Computed values

## Mo₈Nb in I4/mmm, tetragonal
r²SCAN results
mean atomic volume: 15.9 Å³/atom

## TiRhCu2Ni2 in Imm2
r²SCAN results
mean atomic volume: 12.1 Å³/atom

## C₄H₂N₁₀O₇ in Pc, monoclinic, at 6 GPa
PET-OMAD-S+D3(BJ) (machine-learned potential) results
mean atomic volume: 8.8 Å³/atom
experiment: C4H2N10O7 (Pc) at ambient pressure: volume 10.80 Å³/atom (173 K, diffraction)

## Ag2CaSiS4 in Pmn21
PET-OMAD-S (machine-learned potential) results
mean atomic volume: 22.3 Å³/atom

## caesium uranate in I4/mmm, tetragonal
r2SCAN+D4 results
mean atomic volume: 20.5 Å³/atom

## Bi₅AlBa₂ in I4mm, tetragonal
GGA-PBEsol results
mean atomic volume: 32.0 Å³/atom

## Hg3S2Se in P63mc, +1% biaxial strain in the (0001) plane
MS0 results
mean atomic volume: 27.4 Å³/atom

## Sc₄Si₃GeO₁₄ in R3̄m, rhombohedral
r²SCAN results
mean atomic volume: 9.4 Å³/atom

## MnAcTeO₆ in P3̄1m, trigonal
BEEF-vdW results
remark: not the ground state
mean atomic volume: 14.9 Å³/atom

## Hf₄Zn₃MgN₈ in C2, monoclinic
GGA-PBEsol results
mean atomic volume: 13.4 Å³/atom

## TiVIr6 in P-6m2
GGA-PBEsol results
mean atomic volume: 13.9 Å³/atom

## lithium hexafluoroplatinate(IV) in Fm3̄m, cubic
SevenNet-0+D3(BJ) (machine-learned potential) results
mean atomic volume: 13.2 Å³/atom
experiment: Li2PtF6 (P21/c): volume 11.02 Å³/atom (diffraction)

## Ag2CdSiS4 in Pmn21
GGA-PBEsol results
mean atomic volume: 21.5 Å³/atom

## Mn₈Ge in I4/mmm, tetragonal, -1.6% biaxial strain in the (001) plane
GGA-PBEsol results
mean atomic volume: 10.6 Å³/atom

## BiGaPt₂Hf₂ in Pmn2₁, orthorhombic
PET-OMat-S (machine-learned potential) results
mean atomic volume: 21.5 Å³/atom

## VNi₂AgS₄ in P4̄2m, tetragonal
PET-OMat-S (machine-learned potential) results
mean atomic volume: 20.9 Å³/atom

## CdZnSe₂ in R3m, rhombohedral
Stillinger-Weber (force field) results
mean atomic volume: 25.1 Å³/atom

## Sc4Au4Te7Se in R3m
GGA-PBEsol results
mean atomic volume: 26.2 Å³/atom

## chalcopyrite zinc silicon diarsenide in I4̄2d, tetragonal, -3.6% biaxial strain in the (110) plane
PET-OMat-S+D3(BJ) (machine-learned potential) results
mean atomic volume: 20.4 Å³/atom

## PuGe in Pnma, orthorhombic, +0.5% biaxial strain in the (100) plane
GGA-PBEsol results
mean atomic volume: 22.2 Å³/atom

## PtCo₂PdGe₂ in Amm2, orthorhombic, at 1.5 GPa
GGA-PBEsol results
mean atomic volume: 13.3 Å³/atom

## PtTa₅ in C2/m, monoclinic
HISS results
mean atomic volume: 17.4 Å³/atom

## Mo₂NbSe₄Te₂ in P3m1, trigonal
rev-vdW-DF2 results
mean atomic volume: 23.1 Å³/atom

## As₂Te₅ in C2/m, monoclinic, -1% biaxial strain in the (100) plane
rev-vdW-DF2 results
mean atomic volume: 30.4 Å³/atom